* InS (indium(II) sulfide) (P-1, #2): rev-vdW-DF2 calculated bandgap energy 0.79 eV [observed: InS (orthorhombic, Pnnm): band gap 1.9 eV]
* Sr4SbBr5 (C2/m): sX-LDA calculated bandgap energy 1.74 eV
* ordered Zr0.5Ti0.5GeO4 (Cmm2, #35), (010) facet, 9.8 Å film: HISS calculated bandgap energy 3.71 eV
* HgCsBrI2 (P21/m, #11): HSE12 calculated bandgap energy 3.42 eV
* ordered AlP0.4Sb0.6 (Imm2, #44), (100) facet, 8.3 Å film: vdW-DF3-opt2 calculated bandgap energy 1.07 eV
* Ti2CO, (110) film, about 8 Å thick: rev-vdW-DF2 calculated bandgap energy 0.00 eV
* Ba2AgCu (R3m), (11-20) surface, 6.9 Å film: DFT-PBEsol calculated bandgap energy 0.00 eV
* Hg4TeSO8 (P2), sheet, 2 layers: HSE06@PBE calculated bandgap energy 3.07 eV
* Ce4N2Se3 (C2/c, #15): DFT-HSE06 (remark: doubtful) calculated bandgap energy 1.07 eV
* Hf4CN3 (P-3m1, #164): DFT-PBEsol calculated bandgap energy 0.00 eV
* Nb2Co2GaSb (I-42d): DFT-PBEsol calculated bandgap energy 0.75 eV
* MnBaP (P4/nmm, #129), (100) facet, 5.7 Å film: HSE03 calculated bandgap energy 0.00 eV
* CdRbSbCl6 (P312, #149): WC calculated bandgap energy 3.41 eV
* PtSn4 (P4/nbm): DFT-r2SCAN calculated bandgap energy 0.00 eV [observed: PtSn4 (orthorhombic PtSn4 type, Ccce): band gap 0 eV (metallic, no gap)]
* LiCl (P42/mnm), (110) surface, 11.6 Å film: DFT-HSE06 calculated bandgap energy 5.04 eV [observed: bulk LiCl (rock salt, Fm-3m): band gap 9.4 eV (mostly low-temperature values)]
* ordered Ba0.5Sr0.5Au2 (Immm, #71), (100) facet, 4.7 Å film: DFT-HSE06 calculated bandgap energy 0.00 eV
* Mo2WS6 (Cm, #8), 2D form, 1 layer: HSE12+SOC calculated bandgap energy 2.10 eV
* CuYC (P42/mmc, #131): DFT-HSE06 calculated bandgap energy 0.00 eV
* L12 Pt3Cr (Pm-3m, #221), (111) facet, 8.9 Å film: PBEsol+DMFT calculated bandgap energy 0.00 eV
* Ba2AuP (Fm-3m), (110) surface, 16.5 Å film: HSE03 calculated bandgap energy 0.82 eV
* ordered Cs0.5Rb0.5Mg2Hg2As3 (Fmmm, #69): DFT (LDA) (remark: doubtful: the gap is so narrow that the bands may be crossed or inverted) calculated bandgap energy 0.02 eV
* ordered Cd0.8Hg0.2Se0.2Te0.8 (Cm, #8), (010) facet, 6.8 Å film: HISS calculated bandgap energy 2.34 eV
* HfY5P6 (C2/m, #12): r²SCAN+SOC calculated bandgap energy 0.00 eV
* Pb2MgI6 (C2/m, #12): r²SCAN+rVV10+SOC calculated bandgap energy 2.07 eV
* Ni3Sr2, slab model of the (110) surface, about 9 Å thick: optB88-vdW calculated bandgap energy 0.00 eV
* Ga2Zn2SrBa2 (R-3m, #166), (11-20) facet, 6.7 Å film: DFT-r2SCAN calculated bandgap energy 0.00 eV
* SnCsF2Br (Cm, #8), (010) facet, 10.7 Å film: DFT-HSE06 calculated bandgap energy 4.06 eV
* Bi3Ir4AsS4 (R3, #146): MN15 calculated bandgap energy 3.22 eV
* MgZn2S2Te (Imm2), (100) surface, 4.0 Å film: DFT-HSE06 calculated bandgap energy 2.97 eV
* B3AlNP3 (Amm2, #38): DFT (LDA) calculated bandgap energy 0.33 eV
* FeZr3 (P4/mmm, #123), (110) facet, 9.0 Å film: DFT-r2SCAN calculated bandgap energy 0.00 eV
* Rh4InSn6 (I-42m), (100) surface, 10.3 Å film: HISS calculated bandgap energy 0.00 eV